[DFT (LDA)] Sc₃NiAl₅ (P6̄2m, #189): formation energy per atom = -0.58 eV/atom
[DFT-HSE06] MgFeO₂ (I4₁/amd, #141): highest spin moment of any atom = 3.695 μ_B
[PET-OMat-S (machine-learned potential)] SnGe2Te3 (Cm) (remark: without LO-TO splitting): maximum zone-center phonon frequency (no LO-TO splitting) = 148 cm⁻¹
[vdW-DF3-opt1] tantalum tetrafluoride (I4/mmm, #139), -3% biaxial strain in the (001) plane, other dimensions held: density of states N(E) averaged over approximately EF ± 0.2 eV = 0.560 states/eV per atom, E_strained − E_unstrained = 28.80 meV atom⁻¹, average in-plane stress (tensile positive) = -13.03 GPa
[DFT-PBEsol] Sr2Ga2Si2PN5 (P1), on the lattice of Sr2Al2Si2PN5: minimum optical phonon frequency ω_min at the Γ point (imaginary modes negative) = 98.60 cm⁻¹, mean high-frequency relative permittivity = 6.303, mean long-wavelength refractive index = 2.510
[r2SCAN+SOC] CdZn₄S₅ (R3m, #160): cell volume per atom = 20.6 Å3/atom
[DFT-PBEsol] In₃Ga₂P₄As (Imm2, #44), -1.5% biaxial strain in the (001) plane, other dimensions held: E_strained − E_unstrained = 5.373 meV atom⁻¹, average in-plane stress (tensile positive) = -2.503 GPa
[PET-OMAD-S (machine-learned potential)] CsSrAs (P4/nmm, #129): minimum optical phonon frequency ω_min at the Γ point (imaginary modes negative) = 29.21 cm⁻¹, directionally averaged lattice thermal conductivity κL at 300 K = 0.977 W m-1 K-1, basal-plane (⊥ c) lattice thermal conductivity at T = 300 K = 1.187 W m-1 K-1, c-axis lattice thermal conductivity at 300 K = 0.557 W m-1 K-1, direction-averaged lattice contribution to the thermal conductivity at 300 K with every element isotopically pure = 0.978 W m-1 K-1
[DFT-HSE06] M-type lutetium tantalate (C2/c, #15), -0.8% biaxial strain in the (001) plane: theoretical direct band gap = 5.832 eV
[GFN1-xTB (tight binding)] Ag₇Cu (Fm3̄m, #225): bulk elastic modulus = 109 GPa
[DFT-HSE06] Ta₆CN₅ (P3̄1m, #162): formation energy per atom = -1.11 eV/atom
[MACE-MPA-0 (machine-learned potential)] BaLa₂Ga₃ (P4/mmm, #123), on the lattice of CaLa2Ga3: minimum optical phonon frequency ω_min at the Γ point (imaginary modes negative) = 64.61 cm⁻¹
[DFT-PBEsol] Ti₂Ru₃Al (P4/mmm, #123), +3.6% biaxial strain in the (001) plane, other dimensions held: minimum optical phonon frequency ω_min at the Γ point (imaginary modes negative) = 100.1 cm⁻¹
[DFT-r2SCAN] Nb4VGe (Amm2): theoretical bandgap energy = 0.00 eV
[DFT-r2SCAN] wurtzite GaAs (P63mc), -1.5% biaxial strain in the (11-20) plane (remark: without LO-TO splitting): maximum zone-center phonon frequency (no LO-TO splitting) = 274 cm⁻¹; vs measured: GaAs (P63mc): highest zone-centre phonon 267 cm⁻¹ (nanostructure, Raman scattering at room temperature)
[PET-OMAD-S (machine-learned potential)] WMoRu₃Ag₃ (Amm2, #38): G_Hill = 85.61 GPa, Young's modulus (Voigt–Reuss–Hill average) = 224.4 GPa, VRH Poisson's ratio = 0.311, longitudinal sound velocity vl (polycrystalline) = 4.977 km s⁻¹, transverse sound velocity vt of the polycrystalline aggregate = 2.608 km s⁻¹, Debye temperature from elastic wave velocities = 352.6 K